formula & symmetry & system & theory & calculated VBM–CBM gap [eV] & experiment \\
\hline
trigonal YSc2F9 & P-3m1 & - & DFT-LDA & 6.3 & - \\
beta-TaNO & P21/c & (001) surface, 7.7 Å film & PBE0@PBE & 3.9 & bulk TaNO (P21/c): band gap 2.4 eV (powder, diffuse reflectance) \\
trigonal ordered CdS0.75Se0.25 & P3m1 & - & PBE0@PBE & 2.4 & - \\
ordered In0.5Ga0.5S & - & two-dimensional structure & HSE06@PBE & 3.0 & - \\
orthorhombic GaAl2PAs2 & Imm2 & - & HSE & 2.2 & - \\
GaP & R-3m & (0001) surface, 12.9 Å film & PBEsol+SOC & 0.0 & bulk GaP (phase not stated): band gap 2.25 eV (298 K, from conductivity slope or optical absorption edge, not stated which) \\
Ga6Te5Se & - & two-dimensional structure & GGA-PBE & 1.5 & - \\
SnBiSbTe4 & R3m & - & GGA-PBE & 0.2 & - \\
alpha-quartz SiO2 & P3121 & (0001) surface, 7.3 Å film & PBE0@PBE & 6.3 & bulk SiO2 (quartz, P3121): band gap 9.0 eV (approximate) \\
rhombohedral ordered Sc0.75Al0.25N (11-20) & R-3m & 4.6 Å film & GGA-PBEsol & 0.0 & - \\
2H-NbS2 & P63/mmc & - & r²SCAN & 0.0 & band gap 0 eV (2H, a metal, no gap) \\
trigonal ordered GaTe0.5Se0.5 & P3m1 & two-dimensional structure, 3 layers & r²SCAN & 0.9 & GaTe0.5Se0.5 (alloy, monoclinic, C2/m): band gap 1.8 eV (nanostructure, photoluminescence) \\
monoclinic Te2Se (100) & C2 & 14.4 Å film & r²SCAN & 0.6 & - \\
GaAl2As3 & I-4m2 & (100) surface, 10.0 Å film & HSE06@PBE & 1.4 & - \\
tetragonal Zr2Ag & I4/mmm & - & optB88-vdW & 0.0 & - \\
rhombohedral antimony(III) telluride & R-3m & two-dimensional structure, 3 layers & HSE & 0.4 & bulk Sb2Te3 (R-3m): band gap 0.3 eV (300 K) \\